{"formula": "Cu₂In", "sg": "No. 160", "case": "on the lattice of Ag2In", "xc": "LDA (VWN)", "electronic DOS in a window of about ±0.2 eV centered on the Fermi energy [states/eV per atom]": 0.382}
{"formula": "TiW2NbC2", "sg": "Pm", "xc": "DFT (PBEsol)", "electronic DOS in a window of about ±0.2 eV centered on the Fermi energy [states/eV per atom]": 0.360, "VRH shear modulus G [GPa]": 148.5, "Young's modulus (Voigt–Reuss–Hill average) [GPa]": 375.5, "ħω_p (directional average) [eV]": 4.006, "directionally averaged resistivity–mean free path product [10⁻¹⁶ Ω m²]": 15.08, "polycrystalline Poisson's ratio ν (Hill average)": 0.265}
{"formula": "NaHgSbS4", "sg": "I-4", "xc": "DFT (PBEsol)", "minimum optical phonon frequency ω_min at the Γ point (imaginary modes negative) [cm-1]": 33.14, "relative permittivity ε_r (electronic contribution, averaged over directions)": 5.241, "long-wavelength refractive index n_∞ averaged over polarisation directions": 2.289, "n_e − n_o": 0.035}
{"formula": "BAlIn2N3P", "sg": "Amm2", "xc": "AM05", "E_form [eV/atom]": -0.3}
{"formula": "Cs3SO4F", "sg": "P-43m", "xc": "HSE06 hybrid DFT", "theoretical E_g [eV]": 6.2}
{"formula": "indium(II) sulfide (InS)", "sg": "No. 166", "case": "-2% biaxial strain in the (0001) plane", "experimental value": "unstrained InS (Pnnm): volume 23.29 Å³/atom (diffraction)", "xc": "r2SCAN+D3(BJ)", "volume per atom [A^3/atom]": 26}
{"formula": "Rb₃SeTaTe₃", "sg": "No. 160", "case": "on the lattice of K3TaSeTe3", "xc": "DSH", "theoretical minimum direct energy gap [eV]": 2.778}
{"formula": "Be4SeO7", "sg": "F-43m", "case": "on the lattice of Be4TeO7", "xc": "DFT (PBEsol)", "theoretical E_g [eV]": 0.0}
{"formula": "HgLi₂O₄Pb", "sg": "No. 121", "xc": "DFT (PBEsol)", "E_form [eV/atom]": -1.2}
{"formula": "vacancy-ordered double perovskite caesium hexachlorogermanate", "xc": "PBEsol+D3(BJ)", "theoretical minimum direct energy gap [eV]": 2.342}
{"formula": "MgSeTeZn", "sg": "No. 9", "xc": "DFT (PBEsol)", "static dielectric constant": 9}
{"formula": "ZrVSe2Te2", "sg": "P3m1", "xc": "PBEsol+DMFT", "largest lasting magnetic moment of any d shell in the paramagnetic regime [μ_B]": 1.472, "maximum equal-time d-shell moment [μ_B]": 2.251, "QP mass enhancement": 2.489}